Simulation summary

When Au₃Bi₃In₂Sn intermetallic [P3m1] is calculated with SevenNet-0 (machine-learned potential), the ΔE_f is -0.13 eV per atom.
We ran PET-MAD-S 1.6 (machine-learned potential) on Al₂SbAs [P-4m2] and found that its ΔE_f is -0.40 eV per atom.
When the strontium phosphide Sr₃P₄ [Fdd2] is calculated with GGA-PBEsol, the ΔE_f is -1.00 eV per atom.
When the vanadium tungsten oxide VWO₅ [Pmn2₁] is calculated with r²SCAN, the ΔE_f is -2.40 eV per atom.
When GeBi₄Te₇ [P-3m1] is calculated with rev-vdW-DF2, the ΔE_f is -0.21 eV per atom. Measurements on it find a formation enthalpy of -191 kJ/mol.
We ran GGA-PBE on the barium titanium oxide BaTi₃O₆ [P4/mmm] (remark: doubtful: it includes the strain energy of another functional's geometry) and found that its ΔE_f is -2.79 eV per atom.
When WCrO6 [P4/mmm] is calculated with GGA-PBE, the ΔE_f is -1.66 eV per atom.
We ran GGA-PBE on LaAlO3 [R3] (remark: doubtful: it includes the strain energy of another functional's geometry) and found that its ΔE_f is -3.00 eV per atom. As measured, LaAlO3 (perovskite, R-3c) has a formation enthalpy of -1801.6 kJ/mol (298 K).
When PbGeSi₄ [Imm2] is calculated with GGA-PBE (remark: doubtful: it includes the strain energy of another functional's geometry), the ΔE_f is 0.22 eV per atom.
When Ag3Sn [Pm-3m] is calculated with GGA-PBE, the ΔE_f is 0.03 eV per atom. In the lab, Ag3Sn (Pmmn) shows a formation enthalpy of -18.8 kJ/mol, or -0.0486 eV per atom (extrapolated from measurements at 327 to 427 K, at 298 K, by electromotive force measurements).
We ran r²SCAN on Sr3Hf2TiO9 [P4/mmm] and found that its ΔE_f is -3.63 eV per atom.
When greenockite (cadmium monosulfide) is calculated with GGA-PBEsol, the ΔE_f is -0.64 eV per atom. In the lab, it shows a formation enthalpy of -162 kJ/mol (α (hexagonal), 298 K).
We ran GGA-PBE on the scandium gallium aluminum oxide Sc₂GaAlO₆ [P-6m2] (remark: doubtful: it includes the strain energy of another functional's geometry) and found that its ΔE_f is -2.91 eV per atom.
We ran GGA-PBEsol on PtCuAl5 [Cm] and found that its ΔE_f is -0.33 eV per atom.
We ran GGA-PBEsol on the scandium zinc tin oxide Sc₂ZnSnO₆ [P-6m2] and found that its ΔE_f is -2.44 eV per atom.
When the strontium hafnium tin oxide Sr₂HfSnO₆ [I4/m] is calculated with GGA-PBEsol (remark: doubtful: it includes the strain energy of another functional's geometry), the ΔE_f is -2.87 eV per atom.
When CaAg [Cmcm] is calculated with PBE+D3(BJ), the ΔE_f is -0.28 eV per atom. In the lab, it shows a formation enthalpy of -56 kJ/mol (alpha-TlI type, solution calorimetry).
When the zirconium titanium silicide Zr₃Ti₂Si₃ [P6₃/mcm] is calculated with DFT-LDA (remark: doubtful: it includes the strain energy of another functional's geometry), the ΔE_f is -0.90 eV per atom.
We ran optB88-vdW on the titanium vanadium oxide TiVO₄ [I-4m2] (remark: doubtful: it includes the strain energy of another functional's geometry) and found that its ΔE_f is -3.03 eV per atom.
We ran GGA-PBE on the calcium zirconium telluride CaZrTe₃ [P6₃/mmc] and found that its ΔE_f is -0.85 eV per atom.
We ran GGA-PBE on Ti₇Nb₂ intermetallic [P-6m2] and found that its ΔE_f is 0.04 eV per atom.
When SnSi₃O₈ [P3] is calculated with SevenNet-0 (machine-learned potential), the ΔE_f is -2.45 eV per atom.
We ran PBE+U on the barium cobalt manganese fluoride BaCoMnF₇ [C2] and found that its ΔE_f is -3.09 eV per atom.
When CoTi₂ intermetallic [Fm-3m] is calculated with GGA-PBE, the ΔE_f is -0.05 eV per atom.
When CuAsO [Pnma] is calculated with r²SCAN+rVV10 (remark: doubtful: it includes the strain energy of another functional's geometry), the ΔE_f is -0.49 eV per atom.
We ran r²SCAN on the yttrium manganese iron oxide Y₂MnFeO₆ [Fm-3m] (remark: doubtful: it includes the strain energy of another functional's geometry) and found that its ΔE_f is -2.68 eV per atom.
We ran vdW-DF2 on ζ′-Au₅Sn and found that its ΔE_f is 0.01 eV per atom. Measurements on Au5Sn (R32) find a formation enthalpy of -34.8 kJ/mol (ζ′, hcp).
When the lanthanum nickel silicide LaNi₂Si₂ [I4/mmm] is calculated with MACE-MPA-0 (machine-learned potential), the ΔE_f is -0.79 eV per atom.
We ran GGA-PBE on CoIrSi2 [P21] and found that its ΔE_f is -0.57 eV per atom.
When rhombohedral bismuth iron oxide [R3c] is calculated with WC (remark: not the ground state; doubtful: it includes the strain energy of another functional's geometry), the ΔE_f is -1.17 eV per atom.
We ran revTPSS on CdGeSe₂ [P-6m2] (remark: doubtful: it includes the strain energy of another functional's geometry) and found that its ΔE_f is -0.13 eV per atom.
We ran GGA-PBE on SrCaZn₄Bi₄ intermetallic [P2/m] (remark: doubtful: it includes the strain energy of another functional's geometry) and found that its ΔE_f is -0.26 eV per atom.